Simulation summary

At the LDA level, a 2D sheet of α-GeSe [#62] (1L) shows an ionization energy of 4.99 eV. In the lab, GeSe (orthorhombic (GeS-type, Pnma)) shows an ionisation energy of 5.47 eV (photoemission). According to vdW-DF-cx, the orthorhombic Ge1 O4 Si1(010) surface [#65] (film thickness 12.4 Å) has an ionization energy of 7.82 eV. According to LDA, a 2D sheet of 3R-ZrCl2 (1L) has an ionization energy of 4.21 eV. At the PBE+D3(BJ) level, a sheet of BiSbSe2I2 [P21/m] (2 layers) shows an ionization energy of 5.70 eV.